| Compound | Space group | Case | experiment | Functional | Remark | Bulk modulus K [GPa] |
|---|---|---|---|---|---|---|
| monoclinic C1 O8 Si3 | C2 | - | - | SevenNet-0 (machine-learned potential) | - | 30 |
| hexagonal Mo1 Se1 Te1 | P-6m2 | - | - | DFT (LDA) | - | 51 |
| tetragonal Ga6 Li1 Pd1 | P4/mmm | - | - | MACE-MPA-0 (machine-learned potential) | doubtful: it relaxed to a cell whose proportions differ from the given one's by over 8% | 53 |
| trigonal N6 W5 Zr1 | P-31m | - | - | PET-OMat-S (machine-learned potential) | - | 348 |
| tetragonal Co2 Fe3 Pt1 | P4/mmm | - | - | MACE-MPA-0 (machine-learned potential) | - | 192 |
| Ge7C | P3m1 | - | - | PET-MAD-S 1.6 (machine-learned potential) | - | 77 |
| MgCdZn4O6 | Cm | - | - | MACE-MPA-0+D3(BJ) (machine-learned potential) | - | 123 |
| monoclinic Ga1 O7 Sc1 Si2 | C2 | - | - | SevenNet-l3i5 (machine-learned potential) | - | 157 |
| anti-rutile Ti2N | - | - | - | MACE-MPA-0 (machine-learned potential) | - | 206 |
| orthorhombic Hf1 Nb3 Si8 | C222 | - | - | PET-MAD-S 1.6 (machine-learned potential) | - | 152 |
| rock-salt NbC | - | - | bulk modulus 281 GPa (powder, synchrotron X-ray diffraction in a diamond anvil cell to 38 GPa) | DFT-PBE | - | 302 |
| orthorhombic Co1 Ni3 Si2 | Pmc21 | - | - | SevenNet-0 (machine-learned potential) | - | 179 |
| CoZnSn8 | C222 | - | - | PET-OMat-S (machine-learned potential) | - | 48 |
| LuPtCu4 | F-43m | - | - | PET-OMat-S (machine-learned potential) | - | 136 |
| orthorhombic In5 N8 Y3 | Cmm2 | - | - | PET-MAD-S 1.6+D3(BJ) (machine-learned potential) | - | 169 |
| rhombohedral Bi1 Fe2 O6 Ti1 | R3 | - | - | PET-OMat-S (machine-learned potential) | - | 139 |
| tetragonal Ba3 Si2 | P43212 | - | - | PET-OMAD-S (machine-learned potential) | - | 31 |
| rhombohedral C2 Mn1 O6 Zn1 | R-3 | - | - | DFT-PBEsol | - | 121 |
| 2H-SiC | P63mc | started as wurtzite | SiC (phase not stated): bulk modulus 213 GPa (ceramic) | non-SCC DFTB (tight binding) | - | 195 |
| cubic Mg2 Pb1 | Fm-3m | on the lattice of Mg2Sn | unstrained Mg2 Pb1 (Fm-3m): bulk modulus 38.6 GPa | CHGNet 0.3.0 (machine-learned potential) | - | 35 |
| NbMo3N4 | P-6m2 | - | - | DFT-PBEsol | - | 369 |
| dhcp Pd | P63/mmc | - | Pd (phase not stated): bulk modulus 191.7 GPa (single crystal, 260 K, from cubic single-crystal elastic constants) | GFN1-xTB (tight binding) | - | 148 |
| rhombohedral Al1 In4 P5 | R3m | - | - | GFN1-xTB (tight binding) | - | 68 |
| trigonal Al2 Cu2 Ga1 | P3m1 | - | - | MACE-MPA-0 (machine-learned potential) | - | 97 |
| rhombohedral Ag1 Br1 Cl1 Na1 | R3m | - | - | DFT-PBE | - | 28 |
| Sn3N4 | I-43d | - | Sn3N4 (Fd-3m): bulk modulus 158 GPa (powder, high-pressure X-ray diffraction in argon) | DFT (LDA) | - | 76 |
| tetragonal Al2 Bi3 In1 | I-4m2 | - | - | DFT-PBEsol | - | 40 |
| MgTiO3 | R-3 | on the lattice of MgSiO3 | MgTiO3 (R-3): bulk modulus 161 GPa (single crystal, high-pressure single-crystal X-ray diffraction) | DFT-PBEsol | - | 313 |
| trigonal Ge1 Si5 | P3m1 | - | - | DFT-PBE | - | 84 |
| InSc2N3 | P-3m1 | - | - | PET-MAD-S 1.6+D3(BJ) (machine-learned potential) | - | 201 |
| NbFeSb half-Heusler | - | - | - | PET-OMat-S (machine-learned potential) | - | 145 |
| rhombohedral Fe1 Ni2 O6 Te1 | R3 | - | - | PET-OMat-S (machine-learned potential) | not the ground state | 151 |